Computed values

When HgCdSe2 (P-4m2) is calculated with r2SCAN, the ΔEf is -0.51 eV/atom.
We ran r2SCAN on CaFe2S4 (P4/nbm) and found that its ΔEf is -1.06 eV/atom.
Experimentally, MnFe2O4 (Fd-3m) has a formation enthalpy of -1229 kJ/mol (298 K). When MnFe2O4 (Imma) is calculated with r2SCAN+U, the ΔEf is -1.80 eV/atom.
We ran r2SCAN+rVV10 on Cs2AuTlGe4 (Pmmn) and found that its ΔEf is -0.14 eV/atom.
When Li7Ge3OsO12 (C2) is calculated with r2SCAN, the ΔEf is -1.97 eV/atom.
We ran PBE on LiThTl (P6_3/mmc) and found that its ΔEf is -0.14 eV/atom.
When Ca2LaH7 (Immm) is calculated with r2SCAN, the ΔEf is -0.62 eV/atom.
We ran r2SCAN+rVV10 on BiGaO3 (R3c) and found that its ΔEf is -1.73 eV/atom.
In the lab, V2O5 (Pmmn) shows a formation enthalpy of -1550 kJ/mol, or -2.295 eV/atom (298 K, Kubaschewski thermochemical tables). We ran r2SCAN+rVV10 on V2O5 (Cc) and found that its ΔEf is -2.48 eV/atom.
We ran r2SCAN on trisodium trithioarsenite (Na3AsS3) (P2_13) and found that its ΔEf is -1.02 eV/atom.
We ran r2SCAN on Ti3Sn (Fm-3m) and found that its ΔEf is -0.26 eV/atom.
We ran PBE on LaAuAs2 (P4/nmm) and found that its ΔEf is -0.81 eV/atom.
We ran r2SCAN on ScRuBe4 (P-6m2) (no spin) and found that its ΔEf is -0.23 eV/atom.
We ran r2SCAN on Pb2OF2 (P-3m1) and found that its ΔEf is -1.87 eV/atom.
We ran r2SCAN on Li2Mg5Ni3O10 (P-1) and found that its ΔEf is -2.20 eV/atom.
When Sr2MgIrO6 (I4/m) is calculated with r2SCAN+rVV10, the ΔEf is -2.38 eV/atom.